DFT results

| formula | space group | system | theory | result | experiment |
|---|---|---|---|---|---|
| B27 titanium monosilicide(100) | - | 6.5 Å thick film | GGA-PBE | surface energy σ 2.3 J m⁻² | - |
| wurtzite gallium(III) nitride(10-10) | P6_3mc, #186 | 11.2 Å thick film | PBE0@PBE | electron affinity (EA) 3.6 eV | electron affinity 4.06 eV ((10-10) face, scanning tunnelling spectroscopy in vacuum) |